How well do first-principles methods describe CdC4HO4N3·2H2O (P21/c)?

Volume. Calculations give 10.16 Å³/atom with r2SCAN+rVV10. Measurements give 10.47 Å³/atom (298 K, diffraction).